compound & symmetry & system & method & remark & V/N [Å^3/atom] & experiment \\
\hline
Au2 I4 K1 Tl1 & I222, #23 & -1.2% biaxial strain in the (010) plane & DFT-PBEsol & - & 36.1 & - \\
cupric sulfate & I4̄, #82 & - & rMS-RPBEl & doubtful: it relaxed to a cell whose proportions differ from the given one's by over 8% & 14.3 & CuSO4 (Pnma): volume = 11.27 Å³/atom (100 K, diffraction) \\
elemental sulfur & P4₂/mnm, #136 & - & r2SCAN+rVV10 & doubtful: the k-mesh, or the interpolation on it, may be too coarse & 22.9 & S (Fddd): volume = 25.78 Å³/atom (diffraction) \\
Bi1 Cs1 Ge1 I6 & P312, #149 & - & DFT-PBEsol & - & 49.2 & - \\